GFN1-xTB (tight binding) gives ordered Ga<sub>0.75</sub>Al<sub>0.25</sub>P (space group P-4m2) a Voigt–Reuss–Hill shear modulus of 36.98 GPa, a Hill Young's modulus E<sub>H</sub> of 94.24 GPa, an elastic constant C<sub>11</sub> of 125.0 GPa, an elastic constant C<sub>12</sub> of 31.57 GPa, an elastic constant C<sub>13</sub> of 52.50 GPa and an elastic constant C<sub>33</sub> of 103.2 GPa.

HSE06@PBE gives ordered Sn<sub>0.25</sub>Ge<sub>0.75</sub>O<sub>2</sub> (space group Cmmm) a computed lowest direct bandgap of 2.572 eV.

Experiment gives TiO2 (rutile, P42/mnm) a highest zone-centre phonon of 826 cm⁻¹ (Raman). GGA-PBE predicts that TiO<sub>2</sub> (space group P4<sub>2</sub>/nmc) (remark: without LO-TO splitting) has a highest-frequency Γ mode without LO–TO splitting of 643 cm-1.

GGA-PBE predicts that PtHfSi (space group F-43m) (uniaxial [001] strain of +3%, laterally clamped) has an average nearest-neighbor distance of 2.671 Å, a minimum first-shell distance around Si of 2.671 Å and a first-shell Si bond distance (max.) of 2.671 Å.